DFT results

HSE06 predicts that CoPtAl₂ in #4 has a calculated E_gap of 0.0 eV.
PBEsol gives Ti3Pd2Zn in P4mm a calculated E_gap of 0.0 eV.
r2SCAN-L gives TiS in P-6m2 (+0.75% shear strain between [1-100] and [0001]) a calculated E_gap of 0.0 eV.
LDA predicts that Cu₅Si (pentacopper silicide) in #189 has a calculated E_gap of 0.0 eV.
B3PW91 gives MoO₃ (molybdenum trioxide) in #130 a calculated E_gap of 1.7 eV. In the lab, MoO3 (Pnma) shows an optical gap of 3.05 eV (approximate).
HSE06+D3(BJ) gives HfCl₃Br in #31 a calculated E_gap of 5.6 eV.
r2SCAN0 gives CaGeTe2 in R-3m (at 1 GPa) a calculated E_gap of 2.8 eV.
r2SCAN+rVV10 gives ordered ZrTe₀.₇₅Se₁.₂₅ in #8 a calculated E_gap of 0.0 eV.
HSE06 gives In₃Al₂As₃Sb₂ in #160 (+3% biaxial strain in the (10-10) plane) a calculated E_gap of 0.0 eV.
HISS+SOC predicts that PdIn₂ in #140 has a calculated E_gap of 0.0 eV.
HISS gives V₂CPb in #194 a calculated E_gap of 0.0 eV.
HSE06 predicts that InAlSTe in #6 (-1% biaxial strain in the (001) plane) has a calculated E_gap of 1.1 eV.
HSE12 gives Cd₃Nd in #225 (remark: not the ground state) a calculated E_gap of 0.0 eV.
rev-vdW-DF2 predicts that Pt₂AgAu in #10 has a calculated E_gap of 0.0 eV.
rev-vdW-DF2 predicts that MgY₂N in #194 has a calculated E_gap of 0.0 eV.
HSEsol gives CdZnSnSe₄ in #82 (+2% biaxial strain in the (001) plane, other dimensions held) a calculated E_gap of 1.6 eV.
MS0 predicts that Bi2Se5 in Fdd2 has a calculated E_gap of 0.7 eV.
r²SCAN gives MgHf₂Pd₃ in #123 a calculated E_gap of 0.0 eV.
r2SCAN0 predicts that SiGe9 in I-4m2 (-1.6% uniaxial strain along [110]) has a calculated E_gap of 1.5 eV.
OFR2 predicts that Zr₄CdGa in #97 (+2% uniaxial strain along [110]) has a calculated E_gap of 0.0 eV.
HSE06 predicts that BaScMg in #74 has a calculated E_gap of 0.0 eV.
WC gives NiGe₂ (nickel digermanide) in #225 a calculated E_gap of 0.0 eV.
r2SCAN-L predicts that Ti₂AuNi₃Al₂ in #115 has a calculated E_gap of 0.0 eV.
mBEEF predicts that SrCaMgAsP in #36 has a calculated E_gap of 1.7 eV.
HSE06 gives ordered Mg₀.₈Zn₀.₂O in #87 a calculated E_gap of 5.2 eV.
GLLB-SC predicts that ordered Ga₀.₂₅Al₀.₇₅N in #12 (-1.5% biaxial strain in the (001) plane, other dimensions held) has a calculated E_gap of 5.5 eV. When Ga0.25Al0.75N (alloy, wurtzite, P63mc) is measured, the band gap is 5.25 eV (film, 300 K, deep-UV photoluminescence).
HSE06 gives L12 VRh₃ (+0.75% uniaxial strain along [111]) a calculated E_gap of 0.0 eV.
LDA gives BaAs₃ in #12 (+1.6% biaxial strain in the (001) plane, other dimensions held) a calculated E_gap of 0.0 eV.
PBEsol predicts that Ga2Al3N5 in R3m (-3.6% biaxial strain in the (0001) plane) has a calculated E_gap of 2.7 eV. Measurements on Ga2Al3N5 (alloy, P63mc) find a band gap of 5.0 eV (film, 10 K, band-edge photoluminescence peak).
EV93 gives HfThF₈ in #119 a calculated E_gap of 6.5 eV.
HSE06 predicts that Al₇P₃As₄ in #160 has a calculated E_gap of 1.9 eV.
HSEsol+SOC gives MgHgBeS₃ in #44 a calculated E_gap of 2.6 eV.